Simulation summary

compound; space group; case; theory; V/N [A^3/atom]; observed
cubic dinickel phosphide; Fm-3m; -; r2SCAN+rVV10; 11.6; Ni2P (P-62m): volume = 11.17 Å³/atom (diffraction)
orthorhombic Ru2ZnAl3; Cmmm; -; vdW-DF-C09; 13.7; -
PbCdSeTe; R3m; -; DFT-PBEsol; 27.6; -
monoclinic ordered Ta5Mo0.5W0.5; C2/m; -0.75% biaxial strain in the (001) plane; EAM (force field); 17.4; -
rhombohedral Ti2GeO; R3m; -; HSE12; 12.5; -
beta-arsenic(III) telluride; -; -1.6% biaxial strain in the (0001) plane; HSE06+D3(BJ); 25.6; unstrained As2Te3 (C2/m): volume = 28.45 Å³/atom (diffraction)
orthorhombic Ba2SrSc; Pmmm; -; DFT-PBEsol; 43.4; -
tetragonal ordered Ca0.25Sr0.75S; P4/mmm; -1.5% biaxial strain in the (100) plane; DFT-PBEsol; 25.1; -